Calculated properties

Task: estimate the r2SCAN0 result for lanthanum zirconium sulfide (La2ZrS5) (space group #62).
Answer: enthalpy of formation -2.43 eV per atom

Task: estimate the r2SCAN meta-GGA result for B2 LaAg.
Answer: enthalpy of formation -0.26 eV per atom

Task: estimate the r2SCAN meta-GGA result for Rb4Ge(P2Se6)2 (space group #29).
Answer: enthalpy of formation -0.67 eV per atom

Task: estimate the RPBE result for distorted inverse spinel LiCuVO4 (remark: it relaxed far from the starting structure).
Answer: enthalpy of formation -1.71 eV per atom

Q: What does rev-vdW-DF2 give for BaCuSeF (space group P4/nmm)?
A: The enthalpy of formation is -2.12 eV per atom.

Q: What does rVV10 give for Fe2TiO4 (space group Imma)?
A: The enthalpy of formation is -2.00 eV per atom.
As measured, Fe2TiO4 (Fd-3m) has a formation enthalpy of -1515 kJ/mol (298 K).

Task: estimate the HSE06+D3 result for Ca2Ta2O7 (space group C2).
Answer: enthalpy of formation -3.18 eV per atom

Task: estimate the r2SCAN meta-GGA result for corundum-type Cr2O3.
Answer: enthalpy of formation -2.44 eV per atom
Measurements on it find a formation enthalpy of -1139.7 kJ/mol (298 K).

Task: estimate the rVV10 result for rhenium oxide (Re2O7) (space group #19).
Answer: enthalpy of formation -1.69 eV per atom
Measurements on it find a formation enthalpy of -297.5 kcal/mol, or -1.433 eV/atom (298 K).

Task: estimate the HSE06, corrected for spin-orbit coupling result for lorándite TlAsS2.
Answer: enthalpy of formation -0.26 eV per atom

Task: estimate the r2SCAN meta-GGA result for C14 Laves phase HfMn2.
Answer: enthalpy of formation -0.19 eV per atom
Experimentally, HfMn2 (P63/mmc) has a formation enthalpy of -61 kJ/mol (give or take 0.021, by direct synthesis calorimetry).

Task: estimate the revPBE+D3 result for monoclinic Ga2S3 (space group #9).
Answer: enthalpy of formation -0.72 eV per atom
When it is measured, the formation enthalpy is -122.8 kcal/mol (298 K).

Q: What does vdW-DF3-opt2 give for USi2 (space group I41/amd)?
A: The enthalpy of formation is -0.30 eV per atom.
In the lab, it shows a formation enthalpy of -128.1 kJ/mol (tellurium reaction calorimetry).

Task: estimate the vdW-DF-cx result for 2-MnP4 (space group #2).
Answer: enthalpy of formation -0.44 eV per atom

Task: estimate the PET-OMat (a learned potential that was trained on PBE), at its own relaxed structure and not DFT's result for half-Heusler HfPtSn.
Answer: enthalpy of formation -0.98 eV per atom

Q: What does DFT (PBEsol) give for Mg10Si3O14(OH)4 (space group Pnn2)?
A: The enthalpy of formation is -2.56 eV per atom.
In experiments on Mg10Si3O14(OH)4 (superhydrous B, Pnnm), the formation enthalpy is -9328 kJ/mol (298 K, drop-solution calorimetry).

Q: What does r2SCAN+rVV10, corrected for spin-orbit coupling give for Th3Si2 (space group P4/mbm)?
A: The enthalpy of formation is -0.70 eV per atom.
Measurements on it find a formation enthalpy of -284.9 kJ/mol (tetragonal, 298 K).

Q: What does r2SCANh give for rock-salt AgCl?
A: The enthalpy of formation is -0.69 eV per atom.
In the lab, it shows a formation enthalpy of -127.1 kJ/mol, or -0.6587 eV/atom (298 K).

Q: What does r2SCAN+D3 give for Y-CsSnI3?
A: The enthalpy of formation is -1.07 eV per atom.

Task: estimate the vdW-DF3-opt2 result for bismuth manganese oxide (BiMnO3) (space group #15).
Answer: enthalpy of formation -1.59 eV per atom

Task: estimate the revPBE+D3 result for lithium zinc germanide (Li2ZnGe) (space group #216).
Answer: enthalpy of formation -0.44 eV per atom

Q: What does r2SCAN meta-GGA give for thallium tantalum sulfide (TlTaS3) (space group #62)?
A: The enthalpy of formation is -0.96 eV per atom.

Q: What does r2SCAN0 give for cubic Laves phase LaRu2?
A: The enthalpy of formation is -0.25 eV per atom.

Q: What does BEEF-vdW, with its ensemble's spread give for cubic Nb3Sn?
A: The enthalpy of formation is -0.15 eV per atom.
As measured, NbSn0.3333 (alloy, Pm-3n) has a formation enthalpy of -21.59 kJ/mol (298 K, Knudsen effusion mass spectrometry at high temperature).